Calculations on Ga2BP3 (space group Cmc21) with PBEsol+D3 yield an average volume per atom of 16.8 A^3/atom.

Calculations on Re2S3Se (space group Pm) with LDA yield an average volume per atom of 17.7 A^3/atom.

Calculations on ZnSe (space group P3m1) with CHGNet 0.3.0+D3(BJ) (machine-learned potential) yield an average volume per atom of 22.7 A^3/atom. Experiment gives ZnSe (F-43m) a volume of 22.55 Å³/atom (diffraction).

With OFR2, we obtain for hexagonal Ti-Rh-Pt-Al compound Ti<sub>2</sub>RhPtAl<sub>2</sub> (space group P-6m2, No. 187) an average volume per atom of 14.8 A^3/atom.